1. hcp scandium (P6_3/mmc, #194): PBE V/N 25 Å3/atom [experimental value: volume 24.81 Å³/atom (diffraction)]
2. wurtzite AlN (P63mc): PBEsol V/N 10 Å3/atom [experimental value: volume 10.43 Å³/atom (diffraction)]